DFT results

SnBiSbTe<sub>4</sub> [R3m, No. 160] / rev-vdW-DF2 / a-axis lattice constant 4.406 angstrom / unit-cell edge length c 41.66 angstrom / ρ<sub>calc</sub> 6.828 g cm⁻³ / average nearest-neighbor distance ⟨d<sub>NN</sub>⟩ 3.104 angstrom / mean interlayer d-spacing 13.89 angstrom
NiCuAl [P3m1, No. 156] / DFT (PBE) / a-axis lattice constant 2.687 angstrom / unit-cell edge length c 6.035 angstrom
Fe2GeSi [P-6m2], Ga substituting for Si (site 1 of 3), 1 in 9 / DFT (PBEsol) / a-axis lattice constant 4.867 angstrom / unit-cell edge length c 7.746 angstrom / average distance from the dopant site to its 6 nearest neighbors 2.428 angstrom / volume change per atom 0.779 %
HfTi<sub>3</sub>N<sub>4</sub> [R-3m, No. 166], Bi incorporated on the Hf sublattice, 1 in 4 / DFT (PBEsol) / a-axis lattice constant 3.063 angstrom / unit-cell edge length c 29.86 angstrom / average distance from the dopant site to its 6 nearest neighbors 2.342 angstrom / volume change per atom 2.809 %
Al<sub>5</sub>As<sub>4</sub>Sb [I-4, No. 82], Sn incorporated on the Sb sublattice, 1 in 4 / DFT (PBE) / a-axis lattice constant 9.225 angstrom / unit-cell edge length c 5.834 angstrom / average distance from the dopant site to its 4 nearest neighbors 2.646 angstrom / volume change per atom 0.243 %
Zr<sub>3</sub>Fe<sub>4</sub>Sb<sub>2</sub> [P31m, No. 157] / DFT (PBEsol) / a-axis lattice constant 6.569 angstrom / unit-cell edge length c 3.937 angstrom
Ti<sub>4</sub>Nb<sub>3</sub>Al<sub>9</sub> [P4/mmm, No. 123] / DFT (PBEsol) / a-axis lattice constant 5.599 angstrom / unit-cell edge length c 8.138 angstrom [expt.: a = 5.607, c = 8.27 Å (X-ray diffraction)]
Ga<sub>10</sub>AlInP<sub>10</sub>As<sub>2</sub> [P1, No. 1], Si incorporated on the P sublattice (site 9 of 10), 1 in 10 / DFT (PBEsol) / a-axis lattice constant 7.700 angstrom / cell length b 7.915 angstrom / unit-cell edge length c 10.38 angstrom / average distance from the dopant site to its 4 nearest neighbors 2.394 angstrom / volume change per atom 0.563 %
Si2CGe [P63mc], Ga substituting for Si (3-fold site), 25% Ga / DFT (PBEsol) (remark: doubtful) / a-axis lattice constant 3.433 angstrom / average distance from the dopant site to its 3 nearest neighbors 2.053 angstrom / volume change per atom 3.896 %
AuTl2 [I4/mcm] / DFT (PBE) / a-axis lattice constant 7.431 angstrom / unit-cell edge length c 5.756 angstrom / ρ<sub>calc</sub> 12.66 g cm⁻³ / average nearest-neighbor distance ⟨d<sub>NN</sub>⟩ 3.065 angstrom / average distance d<sub>avg</sub> from Tl to the 15 nearest atoms 3.569 angstrom [expt.: a = 7.26, c = 5.6 Å (diffraction)]
AlGaN<sub>2</sub> [P3m1, No. 156] / DFT (PBEsol) / a-axis lattice constant 3.147 angstrom / unit-cell edge length c 15.28 angstrom
MoB<sub>2</sub> [P6<sub>3</sub>/mmc, No. 194] / r2SCAN meta-GGA / a-axis lattice constant 3.013 angstrom / unit-cell edge length c 13.93 angstrom
Cd<sub>3</sub>S<sub>2</sub>Se [P-3m1, No. 164], As incorporated on the S sublattice, 1 in 8 / r2SCAN meta-GGA / a-axis lattice constant 3.913 angstrom / unit-cell edge length c 9.667 angstrom / average distance from the dopant site to its 6 nearest neighbors 2.762 angstrom / volume change per atom 1.005 %
cuprostibite (Cu<sub>2</sub>Sb) / DFT (PBE) / a-axis lattice constant 4.034 angstrom / unit-cell edge length c 6.149 angstrom [expt.: a = 4, c = 6.103 Å (C38 type, tetragonal, X-ray diffraction)]
L10 PtPd, Pb incorporated on the Pt sublattice, under -0.5% of biaxial strain in the (001) plane, 25% Pb / DFT (PBEsol) / a-axis lattice constant 2.738 angstrom / unit-cell edge length c 4.095 angstrom / average distance from the dopant site to its 12 nearest neighbors 2.791 angstrom / volume change per atom 4.550 %
HfZr<sub>4</sub>N<sub>5</sub> [C2/m, No. 12], O incorporated on the N sublattice (site 2 of 3), 1 in 15 / DFT (PBEsol) / a-axis lattice constant 5.556 angstrom / cell length b 16.07 angstrom / unit-cell edge length c 3.209 angstrom / average distance from the dopant site to its 6 nearest neighbors 2.335 angstrom / volume change per atom 0.041 %